* Cu7In8S16Sn (No. 82): r²SCANh volume 22.2 Å³ per atom
* Ge2Ir2Sr (No. 139): PBEsol volume 18.6 Å³ per atom
* Be8Cd15O24Sr (No. 1): r²SCANh volume 12.1 Å³ per atom
* BHf3Te3 (No. 11): r²SCAN volume 23.5 Å³ per atom
* Bi2OSr3 (No. 55): r²SCAN volume 31.0 Å³ per atom
* Sr4Ta2O9 (P-3c1): r²SCAN+rVV10 volume 15.1 Å³ per atom
* AuSn5Se4 (I4/m): r²SCAN+rVV10 volume 25.3 Å³ per atom
* Cd15CuSe16 (No. 229): B3LYP volume 23.9 Å³ per atom
* Co(HCO2)2·2H2O (No. 14): r²SCAN+U volume 9.4 Å³ per atom [experiment: volume = 9.44 Å³/atom (100 K, diffraction)]
* Ni4Si (Cmmm): r²SCAN volume 10.4 Å³ per atom
* rock-salt TiN (Fm-3m): PBEsol volume 9.3 Å³ per atom [experiment: volume = 9.51 Å³/atom (diffraction)]
* CsLuCdTe3 (Cmcm): r²SCAN+rVV10 volume 36.3 Å³ per atom [experiment: volume = 36.40 Å³/atom (293 K, diffraction)]
* Co47Ga16Sn (No. 42): r²SCAN volume 11.6 Å³ per atom
* O6PdSr2Ti (No. 148): r²SCAN volume 12.0 Å³ per atom
* CTGS (CTGS): r²SCAN volume 12.3 Å³ per atom [experiment: volume = 12.34 Å³/atom (293 K, diffraction)]
* silica (No. 8): r²SCAN volume 18.8 Å³ per atom [experiment: volume = 18.43 Å³/atom (298 K, diffraction)]
* NpO12Sm6 (No. 148): r²SCAN volume 15.0 Å³ per atom
* In2Ga4O9 (P-3c1): r²SCAN volume 10.7 Å³ per atom
* O8Sn3Ti (No. 71): rev-vdW-DF2 volume 11.9 Å³ per atom
* Bi2O2(TeO3) (Aem2): r²SCAN volume 16.8 Å³ per atom [experiment: volume = 16.48 Å³/atom (diffraction)]
* Sc9In3N2 (P4/mmm): r²SCAN+rVV10 volume 19.1 Å³ per atom
* Ag13Zn2 (No. 2): r²SCAN volume 17.2 Å³ per atom
* Sc2CBi (P63/mmc): PBEsol volume 18.3 Å³ per atom
* GdVO4 (I41/amd): r²SCAN+U volume 13.8 Å³ per atom [experiment: volume = 13.63 Å³/atom (diffraction)]